HSE06 predicts that Si on Al's site next to Si on Al's site in zinc-blende AlAs in F-43m has a (2+/0) defect level above the top of the valence band of 1.69 eV and a (2+/0) defect level below the bottom of the conduction band of 0.40 eV.
r2SCAN gives a neutral vacancy on the phosphorus sublattice in BeP2 (beryllium diphosphide) in P4_12_12 (8b site (0.01, 0.98, 0.63), under P-rich conditions) a formation energy of 3.3 eV.
r2SCAN predicts that a (001) slab of In2AlP3 in I-4m2 (top layer half a plane of In, then P and In, from the bulk band edges) has an E_vac − E_VBM of 4.6 eV.
r2SCAN gives a neutral vacancy on the boron sublattice in CaPdBN in P4/nmm (B-rich limit) a formation energy of 2.9 eV.
r²SCAN+rVV10 with HSE06 band edges predicts that a vacancy on the selenium sublattice in Mg2TeSe in I-42d (in the growth limit that most favours this defect) (remark: further charges may be stable) has a defect formation energy of the +2 charge state for EF at the valence band edge of -1.47 eV, a defect formation energy of the +1 charge state for EF at the valence band edge of 0.11 eV, a defect formation energy of the 0 charge state for EF at the valence band edge of 1.55 eV, a defect formation energy of the -1 charge state for EF at the valence band edge of 4.61 eV and a defect formation energy of the -2 charge state for EF at the valence band edge of 8.42 eV.
HSE06 predicts that a carbon-for-nitrogen substitution adjacent to an yttrium-for-aluminum substitution in w-aluminum nitride (remark: C_N–Y_Al(+4) may not be converged; C_N(+5) may not be converged) has a pairing energy (Fermi level at the valence band maximum, positive = bound) of 1.16 eV.
r²SCAN+rVV10 gives the (0001) surface of TlTmSe2 in R-3m (ending in half a plane of Tl over Se) (remark: 4f levels left out) a mean tensile surface stress (τ11 + τ22)/2 of 0.3 N/m.
HSE06 predicts that S on As's site next to a vacancy of Ga in CuAu-I ordered InGaAs2 in P-4m2 (an ordered alloy) (remark: v_Ga can rearrange into a lower defect) has a pairing energy ((S_As–V_Ga) (q = -1) formed from S_As (q = +1) + V_Ga (q = -2), positive = bound) of 1.15 eV and a pairing energy ((S_As–V_Ga) (q = -2) formed from S_As (q = +1) + V_Ga (q = -3), positive = bound) of 1.34 eV.
r²SCAN+U gives SrFe3O(PO4)3 in P2_1/m a shortest P–O bond length of 1.51 Å, a shortest Fe–O bond length of 1.87 Å and a shortest Sr–O bond length of 2.51 Å.
r²SCAN with HSE06 band edges gives hydrogen in an interstitial position in kyawthuite (bismuth antimonate) in C2/c a number of unpaired electrons (q = +1) of 0.00, a number of unpaired electrons (q = 0) of 1 and a number of unpaired electrons (q = -1) of 0.00.
r2SCAN predicts that HP3-silicon disulfide has an average volume per atom of 22 Å3/atom. In experiments on it, the volume is 21.34 Å³/atom (diffraction).
r²SCAN+rVV10 gives a (101) slab of Cs3SmP2S8 in P2_1/c (top layer Cs (out of CsS), then half a plane of S, S, S (out of CsS), S (out of CsS), 2 P (out of CsP2S), CsS (out of CsP2S), Cs (out of CsS), Sm, 2 S, Cs (out of CsS), 2 S, half a plane of S, S, S (out of CsS) and 2 S) (remark: 4f levels left out) a calculated surface band gap of 2.03 eV.
r²SCAN+U gives a (01-12) slab of NiPdO3 in R-3 (top layer 2 O, then Ni, from the bulk band edges) an E_vac − E_VBM of 6.5 eV.
r2SCAN gives a (011) slab of CuMnCrO4 in Imma (top layer half a plane of Mn, then Cu, from the bulk band edges) an E_vac − E_VBM of 3.9 eV.
r²SCAN+rVV10 predicts that Ba2MgPd2 in R-3m has a monolayer WF of 2.48 eV, a layer thickness d (between outermost atomic centres) of 5.12 Å, a layer strain upon isolation from the bulk of 0.8 %, an interlayer d-spacing of the bulk of 9.87 Å and a closest interlayer contact distance of 4.63 Å.
r²SCAN with HSE06 band edges gives a nickel-for-zinc substitution in Zn2GeSiN4 in I-4 (2c site (0, 0.5, 0.25), in equilibrium with the host's decomposition products) a defect formation energy with EF halfway between the VBM and CBM of 2.56 eV.
HSE06 predicts that MnCr2O8 in P-3 has a calculated electronic band gap of a single layer of 2.94 eV.
r2SCAN predicts that a (110) slab of LaRuBN in P4/nmm (top layer half a plane of Ru, then LaBN) has a mean tensile surface stress (τ11 + τ22)/2 of 1.9 N/m.
r²SCAN+rVV10 with HSE06 band edges gives a vacancy on the bismuth sublattice in Bi2AsS2 in C2/m (4i site, fractional coordinates 0.27, 0, 0.83, growth regime where this defect forms most readily) (remark: further charges may be stable) a defect formation energy of the +1 charge state for EF at the valence band edge of 1.35 eV, a defect formation energy of the 0 charge state for EF at the valence band edge of 1.78 eV, a defect formation energy of the -1 charge state for EF at the valence band edge of 2.29 eV and a defect formation energy of the -3 charge state for EF at the valence band edge of 2.96 eV.
r²SCAN with HSE06 band edges predicts that boron on the silicon site in CaSi(BO3)2 in R-3 (remark: further charges may be stable) has a full width at half maximum of the emission band at 300 K for electron capture at charge 0 of 0.75 eV.
DD-RSH-CAM predicts that a lithium-for-zinc substitution in Cd2ZnSe3 in Imm2 (remark: further charges may be stable) has a (1+/1−) defect level above the top of the valence band of 0.29 eV and a (1+/1−) defect level below the bottom of the conduction band of 1.94 eV.
r2SCAN gives Cu4In3AlSe8 in P1 an average volume per atom of 24 Å3/atom.
r²SCAN+rVV10 gives a (010) slab of CsCuUSe3 in Cmcm (top layer Cs, then 2 Se) an outward displacement of the outermost Cs atoms relative to the slab centre of -0.35 Å.
r²SCAN with HSE06 band edges gives calcium on the tellurium site in CaTe2O5 in P2_1/c (Wyckoff position 4e at (0.35, 0.14, 0.49)) (remark: further charges may be stable) a full width at half maximum of the emission band at 300 K for electron capture at charge -1 of 0.67 eV.